DFT results

We ran DFT (r2SCAN) on V6SiAs [Pm-3, No. 200] and found that its calculated VBM–CBM gap is 0.00 eV.
When BaSr2BiO6 [P2_1/c, No. 14] is calculated with hybrid DFT (HSE06), the calculated VBM–CBM gap is 0.12 eV.
We ran hybrid DFT (HSE06) on La2Rh3CuSi4 [P-4m2, No. 115] and found that its calculated VBM–CBM gap is 0.00 eV.
When Cu3As4O6F6 [Cm, No. 8] is calculated with hybrid DFT (HSE06), the calculated VBM–CBM gap is 3.44 eV.
We ran DFT (r2SCAN) on LaGa3(BO3)4 [R32, No. 155] and found that its calculated VBM–CBM gap is 5.20 eV.
We ran hybrid DFT (HSE06) on KTlGa2Br8 [R-3, No. 148] and found that its calculated VBM–CBM gap is 4.91 eV.
When BaCuCrF7 [Cc, No. 9] is calculated with r2SCAN+U, the calculated VBM–CBM gap is 2.62 eV.
When Sn2TeS6 [P-31m] is calculated with hybrid DFT (HSE06), the calculated VBM–CBM gap is 1.38 eV.
In the lab, FeCo (phase not stated) shows a band gap of 0 eV (metallic, no gap). When FeCo [P4mm, No. 99] is calculated with DFT (r2SCAN), the calculated VBM–CBM gap is 0.00 eV.
When Na3Y(BO3)2 [P2_1/c, No. 14] is calculated with hybrid DFT (HSE06), the calculated VBM–CBM gap is 5.57 eV.
We ran hybrid DFT (HSE06) on CsTaPS6 [P21/c] and found that its calculated VBM–CBM gap is 2.54 eV.
We ran hybrid DFT (HSE06) on Rb2Mg2SeS2 [C2/m, No. 12] and found that its calculated VBM–CBM gap is 2.63 eV.
When RbAuTe2 [P4/mbm] is calculated with hybrid DFT (HSE06), the calculated VBM–CBM gap is 1.28 eV.
As measured, Ca2SnO4 (Pbam) has a band gap of 5.05 eV. We ran hybrid DFT (HSE06) on Ca2SnO4 [Pccn, No. 56] and found that its calculated VBM–CBM gap is 4.77 eV.
We ran hybrid DFT (HSE06) on C7H7Cl2CuN7 [P-1] and found that its calculated VBM–CBM gap is 2.92 eV.
When NdVO4 (I41/amd) is measured, the band gap is 3.72 eV (optical absorption). When zircon-type NdVO4 is calculated with hybrid DFT (HSE06) (remark: 4f levels left out), the calculated VBM–CBM gap is 4.52 eV.
We ran hybrid DFT (HSE06) on CsAuSe2 [P4/mbm] and found that its calculated VBM–CBM gap is 1.70 eV.
We ran hybrid DFT (HSE06) on Cs4AtCl3 [Cmmm, No. 65] and found that its calculated VBM–CBM gap is 4.70 eV.
When CuC3H6S3I [P-1, No. 2] is calculated with hybrid DFT (HSE06), the calculated VBM–CBM gap is 2.14 eV.
We ran hybrid DFT (HSE06) on Sr2CdBr6 [P-3] and found that its calculated VBM–CBM gap is 3.90 eV.
We ran hybrid DFT (HSE06) on Ca2LaRhO6 [P2_1/c, No. 14] and found that its calculated VBM–CBM gap is 1.20 eV.
When Li2GaH5 [I41/amd] is calculated with hybrid DFT (HSE06), the calculated VBM–CBM gap is 4.62 eV.
When CrUI6 [C2/m, No. 12] is calculated with hybrid DFT (HSE06), the calculated VBM–CBM gap is 1.58 eV.
We ran r2SCAN+U on Mn2FeCr3O8 [R-3m] and found that its calculated VBM–CBM gap is 2.14 eV.